TlZnCl3 (P212121); DFT-HSE06; calculated min. direct gap 5.36 eV
LaWN3 (R3c); DFT-HSE06; calculated min. direct gap 2.21 eV; vs measured: smallest direct gap 2.2 eV (powder)
tetragonal Ca2FeO3Br (#129); r²SCAN+U+rVV10; calculated min. direct gap 2.85 eV
TlAlS2 (C2/c); DFT-HSE06; calculated min. direct gap 2.55 eV
orthorhombic BeCo2O4 (#62); DFT-HSE06; calculated min. direct gap 3.71 eV
Ag3AsS4 (Pmn21); DFT-r2SCAN; calculated min. direct gap 0.85 eV
monoclinic Na3AlO3 (#12); DFT-HSE06; calculated min. direct gap 4.75 eV
orthorhombic ordered BeTe0.5Se0.5 (#33); DFT-HSE06; calculated min. direct gap 3.44 eV; ρ 4.76 g/cc; signed distance to the hull of all other phases (positive above) 30 meV/atom
rhombohedral PbZnF6 (#148); DFT-HSE06; calculated min. direct gap 4.09 eV
monoclinic NbO(AsO4) (#5); DFT-HSE06; calculated min. direct gap 5.18 eV
orthorhombic UO2Br2 (#53); DFT-HSE06; calculated min. direct gap 3.22 eV
triclinic Al2H3F3 (#1); DFT-HSE06; calculated min. direct gap 6.20 eV